Calculated properties

With DFT (PBEsol), we obtain for BaSrRu2O6 (Imm2) (under 20 GPa) a volume of 11 Å³ per atom. With DFT-LDA, we obtain for As2O5 (Fdd2) (-2.4% (100) biaxial strain) a volume of 14 Å³ per atom. In experiments on unstrained As2O5 (P212121), the volume is 12.07 Å³/atom (diffraction). With DFT (PBEsol), we obtain for Al5InN6 (C2/m) a volume of 9 Å³ per atom. Calculations on Cs2ZrBr3I3 (R3m) (+3% (0001) biaxial strain) with DFT (PBEsol) yield a volume of 41 Å³ per atom. Calculations on ordered Mg0.5Zn0.5O (R3m) with DFT (PBE) yield a volume of 12 Å³ per atom. Calculations on ordered Sr0.5Ca0.5O (R-3m) (-1.2% axial strain in the [0001] direction) with rigid-ion Morse (force field) yield a volume of 15 Å³ per atom. With DFT (PBE), we obtain for SrBaZr2O6 (Amm2) a volume of 15 Å³ per atom. With vdW-DF2, we obtain for In (Pm-3m) (under 1 GPa) a volume of 35 Å³ per atom. Measurements on In (I4/mmm) at ambient pressure find a volume of 26.14 Å³/atom (diffraction).